Calculated properties

r2SCAN-L gives Sr3Be3SbAs2H3 (space group R3) a volume of 17.2 A^3/atom.

mBEEF predicts that ditantalum silicide (space group P-3m1) (under biaxial strain of -1% in the (10-10) plane) has a volume of 16.9 A^3/atom.

r2SCAN meta-GGA predicts that AlW3 (space group P4/mmm) has a volume of 15.5 A^3/atom.

vdW-DF2 gives WAl (space group Fd-3m) a volume of 16.0 A^3/atom.

r2SCAN+D3(BJ) gives HfV2O4 (space group I41/amd) a volume of 10.2 A^3/atom.

PET-OMAD-S (machine-learned potential) gives NbPt2 (space group Immm) a volume of 15.5 A^3/atom. Measurements on it find a volume of 15.60 Å³/atom (diffraction).

PET-MAD-S 1.6 (machine-learned potential) gives AlB2PAs2 (space group Imm2) (at p = 10 GPa) a volume of 14.5 A^3/atom.

PBEsol+U predicts that stannite copper zinc tin selenide (-0.8% uniaxial deformation along [110]) has a volume of 22.5 A^3/atom. Measurements on unstrained Cu2ZnSnSe4 (I-42m) find a volume of 22.93 Å³/atom (diffraction).

PET-OMat-S (machine-learned potential) gives CaCu5-type SrPt5 a volume of 19.1 A^3/atom. When it is measured, the volume is 18.35 Å³/atom (diffraction).

r2SCAN+D3(BJ)-ATM gives YScO4 (space group Cm) (at p = 6 GPa) a volume of 11.3 A^3/atom.

r2SCAN+rVV10 predicts that MoPbO2 (space group C2/m) has a volume of 15.7 A^3/atom.

r2SCAN+rVV10 gives indium(II) selenide (space group C2/m) a volume of 29.2 A^3/atom.

PET-MAD-S 1.6 (machine-learned potential) gives Ti3MoSi2 (space group Fmm2) a volume of 15.1 A^3/atom.

PBEsol+D3(BJ) gives MgBe2Zn2S5 (space group R3m) a volume of 17.3 A^3/atom.

GGA-PBEsol gives thallium metaniobate (space group P4mm) (remark: doubtful: it relaxed to a cell whose proportions differ from the given one's by over 8%) a volume of 15.6 A^3/atom.

MACE-MPA-0 (machine-learned potential) predicts that YRhAuCu (space group Pmmm) has a volume of 17.4 A^3/atom.